First-principles data

wurtzite copper(I) chloride [P63mc, no. 186] by GFN1-xTB (tight binding) -> volume 21 Å³/atom; vs measured: volume 21.25 Å³/atom (diffraction)
tetragonal diiron boride by SevenNet-l3i5 (machine-learned potential) -> volume 9 Å³/atom; vs measured: volume 9.24 Å³/atom (diffraction)
GeMg4O12Si2Sn [P1, no. 1] by GGA-PBEsol -> volume 12 Å³/atom
ordered Hf0.5Ti0.5O2 [C2/m, no. 12] by GGA-PBEsol -> volume 13 Å³/atom
Al3GaAs4 [P-43m] by PBE+D3 -> volume 23 Å³/atom
CaHf2O6Pb [Pmm2, no. 25] by GGA-PBEsol -> volume 14 Å³/atom
LaOs2Si2 [I4/mmm, no. 139] by GGA-PBEsol -> volume 18 Å³/atom
In2Sb2SeTe5 [Cm, no. 8] by PET-OMat-S (machine-learned potential) -> volume 34 Å³/atom
Cd2HgTe5Zn2 [Cm, no. 8] by GGA-PBE -> volume 34 Å³/atom
ReTe2 (rhenium ditelluride) [Pa-3, no. 205] by PET-MAD-S 1.6 (machine-learned potential) -> volume 23 Å³/atom
Ag2Ni5 [C2/m, no. 12] by EAM (force field) -> volume 13 Å³/atom
PtSiSr [P213, no. 198] by GGA-PBE -> volume 23 Å³/atom
Al2As4BGa [P-42m, no. 111] by GGA-PBE -> volume 21 Å³/atom
ordered GeTe0.5Se0.5 [Pm, no. 6] by optB88-vdW -> volume 26 Å³/atom
SeO3 (selenium trioxide) [Pnma, no. 62] by MACE-MPA-0+D3(BJ) (machine-learned potential) -> volume 10 Å³/atom; vs measured: SeO3 (P-421c): volume 15.32 Å³/atom (diffraction)
zinc-blende GaP [F-43m] by SCAN -> volume 21 Å³/atom; vs measured: volume 20.24 Å³/atom (diffraction)
AlBN2 [Cm, no. 8] by GGA-PBE -> volume 9 Å³/atom
ordered Ta0.75Nb0.25W [Pmmm, no. 47] by GGA-PBEsol -> volume 17 Å³/atom
Al3GaIn4N8 [Pm, no. 6] by GGA-PBE -> volume 13 Å³/atom
Al3As2P [Cm, no. 8] by PET-MAD-S 1.6 (machine-learned potential) -> volume 22 Å³/atom
CSi5 [P3m1, no. 156] by GGA-PBE -> volume 17 Å³/atom
Ge5Mg2O8Sn [Pm, no. 6] by SevenNet-l3i5 (machine-learned potential) -> volume 14 Å³/atom
Mg2CdZnO4 [P3m1] by GGA-PBE -> volume 13 Å³/atom
NiAs-type PtSn [P63/mmc] by MACE-MPA-0 (machine-learned potential) -> volume 21 Å³/atom; vs measured: volume 19.81 Å³/atom (diffraction)
NiCuSb2 [P-3m1] by PET-OMat-S (machine-learned potential) -> volume 19 Å³/atom; vs measured: volume 18.26 Å³/atom (diffraction)
Ir (iridium) by PW91 -> volume 15 Å³/atom; vs measured: volume 14.15 Å³/atom (diffraction)
HfSi6Ta2 [C222, no. 21] by PET-MAD-S 1.6 (machine-learned potential) -> volume 15 Å³/atom
CuLiS [P42/mmc, no. 131] by PET-OMAD-S (machine-learned potential) -> volume 14 Å³/atom
LaTaO4 (lanthanum tantalate) [I-4m2, no. 119] by GGA-PBEsol -> volume 16 Å³/atom; vs measured: LaTaO4 (Cmc21): volume 13.63 Å³/atom (diffraction)
AlCoMnSi [F-43m, no. 216] by PET-OMat-S (machine-learned potential) -> volume 11 Å³/atom
O6PbSi2Sr [P4/mmm, no. 123] by MACE-MPA-0 (machine-learned potential) -> volume 10 Å³/atom
Co3Cu2 [Immm, no. 71] by MEAM (force field) -> volume 11 Å³/atom